ordered ZnS0.6Se0.4 in #71 by PBEsol => D(E) averaged from about 0.4 eV below to about 0.4 eV above E_F 0.239 states/eV per atom
Ta3PdPt2 in #123 by PBEsol => D(E) averaged from about 0.4 eV below to about 0.4 eV above E_F 0.614 states/eV per atom, arithmetic mean of the Voigt and Reuss shear moduli 116.7 GPa, VRH-averaged elastic modulus E 304.0 GPa, elastic constant C11 475.6 GPa, elastic constant C12 105.8 GPa, elastic constant C13 181.1 GPa
V5S8 in C2/m by r²SCAN => D(E) averaged from about 0.4 eV below to about 0.4 eV above E_F 0.384 states/eV per atom, spin polarisation in the vicinity of the Fermi level 50.57 %, largest local magnetic moment (spin contribution) 1.702 μ_B; vs measured: ordered moment 1.5 μB (for V, neutron diffraction)
alpha-MoB2 in P6/mmm, Y substituting for Mo, 1 in 8 by WC => D(E) averaged from about 0.4 eV below to about 0.4 eV above E_F 0.445 states/eV per atom
ZnAl3 in #12, Ga on the Zn site, substituted fraction x = 1/9 by LDA => D(E) averaged from about 0.4 eV below to about 0.4 eV above E_F 0.368 states/eV per atom
HfTaNbC3 in #156, neutral O interstitial, cell size N_atoms = 48 by optPBE-vdW => D(E) averaged from about 0.4 eV below to about 0.4 eV above E_F 0.374 states/eV per atom
tetragonal Nb4N3, Pb on the Nb site (5-fold site), Pb doping level: 12.5% by r²SCAN => D(E) averaged from about 0.4 eV below to about 0.4 eV above E_F 0.415 states/eV per atom
YbMgSi in Pnma, Ag substituting for Mg, 1 in 8 by HSE03 => D(E) averaged from about 0.4 eV below to about 0.4 eV above E_F 0.444 states/eV per atom
MgCuIn4 in #140, neutral Cu-site vacancy, cell size N_atoms = 24 by r²SCAN => D(E) averaged from about 0.4 eV below to about 0.4 eV above E_F 0.330 states/eV per atom
Y10Ga3As3 in #189 by r2SCAN+D3(BJ) => D(E) averaged from about 0.4 eV below to about 0.4 eV above E_F 0.603 states/eV per atom
BaAg2Sn2 in #69 by AM05 => D(E) averaged from about 0.4 eV below to about 0.4 eV above E_F 0.385 states/eV per atom
RuTlOCl4, S on the Cl site in a sheet, substituted fraction x = 1/16 by HSE06 => D(E) averaged from about 0.4 eV below to about 0.4 eV above E_F 0.231 states/eV per atom
Fe11Si5 in #221, Sb on the Si site (site 2 of 3), substituted fraction x = 1/10 by optB86b-vdW => D(E) averaged from about 0.4 eV below to about 0.4 eV above E_F 0.802 states/eV per atom, net magnetic moment of the simulation cell (spin only) 25.25 μ_B, largest local magnetic moment (spin contribution) 2.579 μ_B
Sc3SiS2 in #71, neutral H interstitial, cell size N_atoms = 30 by WC => D(E) averaged from about 0.4 eV below to about 0.4 eV above E_F 0.343 states/eV per atom
Ti2CoZn in P4/mmm, Ni substituting for Zn, 1 in 8 by r2SCAN+rVV10 => D(E) averaged from about 0.4 eV below to about 0.4 eV above E_F 0.820 states/eV per atom, spin polarisation in the vicinity of the Fermi level 41.63 %, net magnetic moment of the simulation cell (spin only) 9.862 μ_B, largest local magnetic moment (spin contribution) 1.477 μ_B
Ta2RuCo5 in Cmmm by AM05 => D(E) averaged from about 0.4 eV below to about 0.4 eV above E_F 1.151 states/eV per atom
AuCu4Zn4 in #139 by r2SCAN+SOC => D(E) averaged from about 0.4 eV below to about 0.4 eV above E_F 0.277 states/eV per atom
YSc3Cu4 in P4/mmm, Ti substituting for Sc (site 1 of 3), 1 in 12 by HSE06 => D(E) averaged from about 0.4 eV below to about 0.4 eV above E_F 0.580 states/eV per atom
Sc3RhIn3Sn2 in #157 by MS0 => D(E) averaged from about 0.4 eV below to about 0.4 eV above E_F 0.434 states/eV per atom
cubic spinel CuCr2O4, Ni on the Cr site, Ni doping level: 25% by TM => D(E) averaged from about 0.4 eV below to about 0.4 eV above E_F 0.501 states/eV per atom, spin polarisation in the vicinity of the Fermi level 97.75 %, net magnetic moment of the simulation cell (spin only) 8 μ_B, largest local magnetic moment (spin contribution) 2.516 μ_B
La4Ag3Sn in I4/mmm, Bi substituting for Sn, 1 in 4 by OFR2 => D(E) averaged from about 0.4 eV below to about 0.4 eV above E_F 1.036 states/eV per atom
Sc3HfZn4 in P4/mmm, neutral Sc-on-Hf antisite, 32-atom cell by LDA => D(E) averaged from about 0.4 eV below to about 0.4 eV above E_F 0.849 states/eV per atom
LiUFe4P4 in #65, S on the P site (site 1 of 2), S doping level: 25% by PBEsol+SOC => D(E) averaged from about 0.4 eV below to about 0.4 eV above E_F 0.886 states/eV per atom
TiPd2 in I4/mmm by LAK => D(E) averaged from about 0.4 eV below to about 0.4 eV above E_F 0.569 states/eV per atom